First-principles data

crystal; symmetry; case; expt.; method; remark; result
In3Ru; P42/mnm; (110) plane strained biaxially by +1%; -; DFT-PBEsol; -; lowest optical phonon at the zone centre (negative if imaginary) 46.28 cm⁻¹
BN; F-43m; under uniaxial strain of +3.6% in the [001] direction, other dimensions fixed; -; DFT-PBEsol; -; lowest optical phonon at the zone centre (negative if imaginary) 988.2 cm⁻¹
WZ InP; -; -0.75% [1-100] uniaxial strain; "InP (F-43m): thermal conductivity = 0.68 W/(cm K) (300 K, n-type); unstrained InP (F-43m): thermal conductivity = 68 W/(m K) (300 K, handbook value); unstrained InP (cubic, F-43m): thermal conductivity = 68 W/(m K) (300 K)"; DFT-r2SCAN; -; "lowest optical phonon at the zone centre (negative if imaginary) 53.78 cm⁻¹; mean lattice thermal conductivity at 300 K 71.12 W/(m K); lattice thermal conductivity across the c axis at 300 K 71.96 W/(m K); lattice thermal conductivity along the c axis at 300 K 69.44 W/(m K); mean lattice thermal conductivity at 300 K with a single isotope of each element 71.74 W/(m K)"
Ga2Ni2Ba; C2/m; -; -; MACE-MPA-0 (machine-learned potential); -; lowest optical phonon at the zone centre (negative if imaginary) 53.91 cm⁻¹
AlRuSr2O6; Fm-3m; (001) plane strained biaxially by +1%; -; HSE12s; not the ground state; lowest optical phonon at the zone centre (negative if imaginary) 41.49 cm⁻¹
PdCoGe4; R-3m; (0001) plane strained biaxially by -3%; -; DFT-PBEsol; -; lowest optical phonon at the zone centre (negative if imaginary) 66.74 cm⁻¹
InAl2PAs2; Imm2; at 2 GPa; -; DFT-PBEsol; -; "lowest optical phonon at the zone centre (negative if imaginary) 71.54 cm⁻¹; mean lattice thermal conductivity at 300 K 22.22 W/(m K); mean lattice thermal conductivity at 300 K with a single isotope of each element 22.26 W/(m K)"
AlV3; P4/mmm; (100) plane strained biaxially by -1.6%; -; MACE-MPA-0 (machine-learned potential); -; lowest optical phonon at the zone centre (negative if imaginary) 143.9 cm⁻¹
BiAlCaO; P63mc; -; -; PET-MAD-S 1.6+D3(BJ) (machine-learned potential); -; "lowest optical phonon at the zone centre (negative if imaginary) 46.43 cm⁻¹; mean lattice thermal conductivity at 300 K 4.329 W/(m K); lattice thermal conductivity across the c axis at 300 K 4.548 W/(m K); lattice thermal conductivity along the c axis at 300 K 3.890 W/(m K); mean lattice thermal conductivity at 300 K with a single isotope of each element 4.340 W/(m K)"
Zn4Cd2Se3Te3; P3m1; -; -; Stillinger-Weber (force field); -; lowest optical phonon at the zone centre (negative if imaginary) 29.69 cm⁻¹
Hf3S4Te2; C2/m; -; -; r2SCAN+D3(BJ); -; lowest optical phonon at the zone centre (negative if imaginary) 31.82 cm⁻¹
CrTi2; Cmcm; -; -; HSE12; -; lowest optical phonon at the zone centre (negative if imaginary) 86.26 cm⁻¹
Ga3In3SSe5; Cm; +1.5% (001) biaxial strain, out-of-plane dimension fixed; -; r2SCAN+D3(BJ); -; lowest optical phonon at the zone centre (negative if imaginary) 46.59 cm⁻¹
WTiRuNi; Pmmm; -; -; DFT-HSE06; -; lowest optical phonon at the zone centre (negative if imaginary) 113.4 cm⁻¹
VPdSi2; P4/mmm; -; -; SG4; -; lowest optical phonon at the zone centre (negative if imaginary) 62.14 cm⁻¹
Pb3SnS3Se; R3m; -; -; DFT-PBEsol; -; lowest optical phonon at the zone centre (negative if imaginary) 35.88 cm⁻¹
NbMo7; P4/mmm; -; -; DFT-r2SCAN; -; lowest optical phonon at the zone centre (negative if imaginary) 149.0 cm⁻¹
LuCaNaH6; P-6; (0001) plane strained biaxially by -1.5%; -; DFT-PBEsol; -; "lowest optical phonon at the zone centre (negative if imaginary) 52.44 cm⁻¹; mean electronic relative permittivity 4.818; long-wavelength refractive index (mean over directions) 2.195; birefringence (extraordinary less ordinary index) 0.027"
B3 MgSe; -; (001) plane strained biaxially by -1.2%; -; DFT-r2SCAN; -; "lowest optical phonon at the zone centre (negative if imaginary) 275.1 cm⁻¹; mean lattice thermal conductivity at 300 K 26.73 W/(m K); lattice thermal conductivity across the c axis at 300 K 26.56 W/(m K); lattice thermal conductivity along the c axis at 300 K 27.06 W/(m K); mean lattice thermal conductivity at 300 K with a single isotope of each element 29.54 W/(m K)"
AlTiIrTa; F-43m; -; -; DFT-PBEsol; not the ground state; lowest optical phonon at the zone centre (negative if imaginary) 125.2 cm⁻¹
Sc6Mg2CO; Fm-3m; -; -; SevenNet-0 (machine-learned potential); -; lowest optical phonon at the zone centre (negative if imaginary) 100.6 cm⁻¹
In4BP4As; I-4m2; under 1 GPa; -; PET-OMAD-S (machine-learned potential); -; lowest optical phonon at the zone centre (negative if imaginary) 41.40 cm⁻¹
HfSn4S4Se6; P3m1; -; -; PET-OMAD-S+D3(BJ) (machine-learned potential); -; lowest optical phonon at the zone centre (negative if imaginary) 17.52 cm⁻¹
TiAl2MgO6; R-3; -; -; PET-OMat-S (machine-learned potential); -; "lowest optical phonon at the zone centre (negative if imaginary) 119.5 cm⁻¹; mean lattice thermal conductivity at 300 K 7.373 W/(m K); lattice thermal conductivity across the c axis at 300 K 9.023 W/(m K); lattice thermal conductivity along the c axis at 300 K 4.074 W/(m K); mean lattice thermal conductivity at 300 K with a single isotope of each element 7.414 W/(m K)"